Ag₅IrCa₆ [Cmmm], (100) surface, film 7.6 angstroms in thickness | N12 | calculated bandgap: 0.00 eV
PdSeS [P3m1], freestanding sheet, 3-layer | r2SCAN+D3(BJ) | calculated bandgap: 0.00 eV [experimental value: bulk PdSeS (alloy, Pbca): band gap 0.65 eV]
PtSr₂H₆ [Cmce], (110) surface, film 7.7 angstroms in thickness | HSE06 hybrid DFT | calculated bandgap: 2.97 eV
TaRh2Al, (110) film, about 10 Å thick | optB88-vdW | calculated bandgap: 0.00 eV